DFT results

Q: What does DFT (PBEsol) give for B2PAs [I-42d]?
A: The volume is 12.5 Å³ per atom.

Task: estimate the rev-vdW-DF2 result for rhombohedral Pd$_{2}$S$_{3}$ [#166].
Answer: volume 17.2 Å³ per atom

Q: What does r2SCAN+rVV10 give for orthorhombic PbSi$_{4}$C$_{3}$Ge$_{2}$ [#44]?
A: The volume is 16.1 Å³ per atom.

Task: estimate the optB88-vdW result for CSe2 [P42/mnm] (at 6 GPa).
Answer: volume 21.6 Å³ per atom

Task: estimate the r2SCAN+D3(BJ) result for C6N4 [P-43m].
Answer: volume 6.4 Å³ per atom

Q: What does DFT (PBEsol) give for HfTiCu [P4/nmm]?
A: The volume is 16.4 Å³ per atom.

Task: estimate the PET-OMat-S (machine-learned potential) result for cubic NbPt$_{2}$ [#227].
Answer: volume 16.8 Å³ per atom
In experiments on NbPt2 (Immm), the volume is 15.60 Å³/atom (diffraction).

Q: What does DFT-LDA give for monoclinic Cr$_{2}$TiNbN$_{4}$ [#10] (spins parallel)?
A: The volume is 8.9 Å³ per atom.

Task: estimate the GFN1-xTB (tight binding) result for rhombohedral In$_{3}$AlNAs$_{3}$ [#160].
Answer: volume 23.0 Å³ per atom

Task: estimate the DFT (PBEsol) result for LuBiAl2O6 [P4/mmm].
Answer: volume 10.2 Å³ per atom

Task: estimate the BLYP result for RbLiPbF6 [P312].
Answer: volume 19.2 Å³ per atom

Q: What does rVV10 give for triclinic C$_{16}$H$_{12}$N$_{8}$Te$_{2}$ [#2]?
A: The volume is 11.2 Å³ per atom.

Task: estimate the MACE-MPA-0 (machine-learned potential) result for RuScSr2O6 [C2/m].
Answer: volume 13.1 Å³ per atom

Task: estimate the r2SCAN meta-GGA result for tetragonal ordered Si$_{0.5}$Sn$_{0.5}$ [#82] (+0.8% biaxial strain in the (001) plane).
Answer: volume 27.1 Å³ per atom

Task: estimate the DFT-LDA result for tetragonal ZnO$_{2}$ [#141].
Answer: volume 11.2 Å³ per atom

Task: estimate the HSE06 hybrid DFT result for orthorhombic NaAuS$_{2}$ [#63].
Answer: volume 26.1 Å³ per atom

Q: What does AM05 give for rhombohedral HfSn$_{5}$N$_{8}$ [#166]?
A: The volume is 13.2 Å³ per atom.

Q: What does SevenNet-l3i5+D3(BJ) (machine-learned potential) give for tetragonal ordered In$_{0.8}$Ga$_{0.2}$N [#82]?
A: The volume is 14.9 Å³ per atom.

Q: What does HSE06 hybrid DFT give for monoclinic Ir$_{5}$NiGe$_{4}$ [#6]?
A: The volume is 15.5 Å³ per atom.

Q: What does r2SCAN+D3(BJ) give for tetragonal CH$_{4}$N$_{2}$Se [#113] (+2% biaxial strain in the (001) plane)?
A: The volume is 14.2 Å³ per atom.

Q: What does DFT (PBEsol) give for tetragonal Mg$_{3}$Zr$_{4}$Al [#123]?
A: The volume is 20.6 Å³ per atom.

Q: What does r2SCAN meta-GGA give for tetragonal Rb$_{2}$SbSeCl$_{5}$ [#107]?
A: The volume is 30.4 Å³ per atom.

Task: estimate the r2SCAN meta-GGA result for Zr4TiTaN6 [Amm2] (+2% biaxial strain in the (100) plane).
Answer: volume 11.7 Å³ per atom

Q: What does PET-OMat-S (machine-learned potential) give for tetragonal Y$_{3}$Sc$_{2}$In$_{2}$N$_{7}$ [#139]?
A: The volume is 13.4 Å³ per atom.

Task: estimate the r2SCAN meta-GGA result for hexagonal YPtPdIn [#186].
Answer: volume 20.2 Å³ per atom

Q: What does r2SCAN meta-GGA give for orthorhombic Ta$_{4}$NiCu$_{3}$Al$_{4}$ [#38] (at 10 GPa)?
A: The volume is 13.6 Å³ per atom.

Task: estimate the PET-OMat-S (machine-learned potential) result for trigonal HfMoSiC$_{3}$ [#156].
Answer: volume 13.1 Å³ per atom

Task: estimate the GFN1-xTB (tight binding) result for InAl5As3P3 [P3m1] (at 6 GPa).
Answer: volume 20.7 Å³ per atom

Task: estimate the r2SCAN meta-GGA result for orthorhombic Nb$_{2}$SbO$_{7}$F [#65] (+3% biaxial strain in the (001) plane).
Answer: volume 12.7 Å³ per atom

Task: estimate the SCAN+rVV10 result for orthorhombic TiSe$_{5}$ [#63] (at 0.5 GPa).
Answer: volume 23.8 Å³ per atom

Q: What does HISS give for orthorhombic Sc$_{4}$SbS$_{2}$ [#63]?
A: The volume is 20.1 Å³ per atom.

Task: estimate the r2SCAN meta-GGA result for tetragonal La$_{4}$Pd$_{5}$In [#123].
Answer: volume 23.3 Å³ per atom